Calculations on a neutral selenium-on-sulfur antisite defect (site 3 of 4) in a sheet of Sn3S4Se2 (27-site supercell) with HSE06@PBE yield a calculated largest energy gap near the Fermi level of 1.812 eV and a calculated occupied-unoccupied gap of 1.812 eV.

Calculations on ordered Mg0.2Zn0.4Cd0.4O [Cm] with PBE+D3(BJ) yield a hole conductivity effective mass (directional harmonic mean) of 0.376 m_e.

Calculations on Bi substituting for Sn in WSnSe4 [P-6m2] (1 in 4) with LDA yield an electronic density of states near the Fermi level (within about 0.4 eV) of 0.344 states/eV per atom.

Measurements on ZnO (P63mc) find a volume of 11.90 Å³/atom (293 K, diffraction). Calculations on B1 ZnO with PET-OMat-S (machine-learned potential) yield a mean atomic volume of 10.2 Å³/atom.

With PBE+rVV10L, we obtain for the (010) surface plane of ordered NbAs0.5P0.5 [Imm2] (thickness t = 3.4 Å) (remark: doubtful: it includes the strain energy of another functional's geometry) a surface formation energy of 2.05 J/m2.

With PBEsol+D3(BJ), we obtain for ordered Sn0.5Ge0.5S1.5Se0.5 [P1] (remark: doubtful: it includes the strain energy of another functional's geometry) an E_mix (ref. Sn2S3Se and Ge2S3Se, both C2) of -3.671 meV/atom.

Experimentally, GeSe (Pnma) has an electron affinity of 4.27 eV (ionisation energy less the band gap). Calculations on a freestanding sheet of orthorhombic GeSe (1L) with LDA yield an EA of 3.54 eV.

Calculations on Fe substituting for Cr in TiCrC2 [R-3m] (1 in 7) with PBEsol yield a ΔE_sub of 1.03 eV.

Experiment gives bulk SiO2 (quartz, P3121) a band gap of 9.0 eV (approximate). With r²SCAN, we obtain for the (100) surface plane of α-cristobalite SiO2 (thickness t = 7.5 Å) a calculated bandgap energy of 6.51 eV.

With PBEsol, we obtain for an indium atom occupying a cadmium lattice site in zincblende CdSe (1 of 16 replaced) (remark: doubtful) a total spin moment per cell of 0.345 μ_B and a largest local spin magnetic moment μ_spin of 0.043 μ_B.

Calculations on Sr2CaHg3 [P-3m1] with PBEsol yield a formation energy per atom of -0.59 eV/atom.

With PBEsol, we obtain for the (100) surface plane of ThOs2Si2 [I4/mmm] (thickness t = 4.2 Å) a surface formation energy of 2.51 J/m2.

Calculations on Rb2TeBrCl5 [I4mm] with LDA yield a density ρ of 3.704 g/cm³, an average nearest-neighbor distance of 2.761 Å, a cell length a of 7.048 Å, a c-axis lattice parameter of 10.03 Å, an avg. NN distance (Cl) of 2.526 Å and an avg. NN distance (Br) of 2.659 Å.

With r²SCAN, we obtain for the (001) surface plane of Zr2N [P42/mnm] (thickness t = 8.2 Å) an electronic density of states near the Fermi level (within about 0.2 eV) of 0.766 states/eV per atom.

Calculations on Au substituting for Pt in Ir3Pt [Pmmn] (25% Au) with revPBE yield an electronic density of states near the Fermi level (within about 0.4 eV) of 1.082 states/eV per atom.

When Li3Bi (Fm-3m) is measured, a = 6.708 Å (powder, X-ray diffraction). With PBEsol, we obtain for cubic Li3Bi a cell length a of 6.652 Å.